Calculated properties

* CsBe₂Al₂SbTe₄ (P-42₁m, #113): HSE06+D3 calculated least direct gap 2.01 eV, calculated band gap with spin-orbit coupling 1.78 eV, density 5.02 g/cm³, energy above competing phases 58 meV/atom
* KNa11BiNb3O16 (Cm), (110) surface: r2SCAN meta-GGA surface energy 0.89 J/m2
* Y2O2Te (I4/mmm): HSE06 hybrid DFT calculated least direct gap 3.06 eV
* SnSe2 (Fd-3m): r2SCAN+rVV10 volume 26.6 Å³/atom; vs observed: SnSe2 (P-3m1): volume 25.64 Å³/atom (diffraction)
* Hf₅Nb₂C₆O₂ (R-3m, #166): r2SCAN meta-GGA volume 12.1 Å³/atom
* A15 Ta₃Ge: GGA-PBEsol mean surface energy of the equilibrium shape 2.18 J/m², flatness of the equilibrium shape 1, elongation of the equilibrium shape 1, sphericity of the equilibrium shape 0.96, formation energy of a 5 nm particle 0.082 eV per atom
* Li₂SiTeS₂ (Cmc2₁, #36): derived from HSE06, and from the study of doping limits (r2SCAN, against HSE06's band edges) span between the two doping limits 1.77 eV
* anatase HfO₂, nonmagnetic calculation: r2SCAN+U density 8.32 g/cm³; vs observed: HfO2 (phase not stated): density 10.108 g/cm³ (X-ray diffraction)
* (0001) Mg₂B₃ surface (R-3m, #166), slab: large: r2SCAN meta-GGA adsorption energy of H by r2SCAN -0.25 eV, adsorption energy of CH3 by r2SCAN 0.68 eV, adsorption energy of H less that of CH3 by r2SCAN -0.93 eV
* InIrS₃ (R3m, #160): optB86b-vdW density 6.38 g/cm³, energy above competing phases 89 meV/atom
* Ca₃TiO₅ (P4/mmm, #123): r2SCAN meta-GGA bulk modulus 142 GPa
* P₂O₃ (P2₁, #4): a fit to the RPA's screening (on r2SCAN's bands) inverse range of the screening 1.25 Å⁻¹
* (100) Ti₂GeSi₃ surface (C2, #5): r2SCAN meta-GGA work function 4.26 eV
* LuZrGa₄ (Imm2, #44): r2SCAN meta-GGA density 8.33 g/cm³, cohesive energy 4.19 eV/atom, states at Fermi level 0.355 per eV per atom
* LiRu₁₆Zn₂Al (C2/m, #12): r2SCAN meta-GGA volume 13.6 Å³/atom
* AgSc₂₃Se₂₄S₂₄ (P1, #1): r2SCAN meta-GGA net moment 0.00 μB/atom
* ErCo₃Si₂ (Imma, #74): r2SCAN meta-GGA shear modulus 121 GPa, Young's modulus 298 GPa
* Ba₃Ta₂O₈ (R-3m, #166): HSE06 hybrid DFT calculated least direct gap 6.11 eV
* Cs₅Nb₁₂O₃₂ (P2/m, #10): r2SCAN meta-GGA bulk modulus 55 GPa
* Ra₈SnO₆ (I4/mmm, #139): HSE06 hybrid DFT calculated least direct gap 0.64 eV
* (10-10) wurtzite ZnO surface: r2SCAN meta-GGA surface energy 1.11 J/m2
* (0001) LiPt₂ surface (P-3m1, #164): r2SCAN+rVV10 work function 5.90 eV
* Ta4Nb2RhSe2 (I4/mmm): rev-vdW-DF2 net moment 0.00 μB/atom
* InAlSi2Se4S2 (C2): HSE06 with spin-orbit coupling calculated band gap 2.02 eV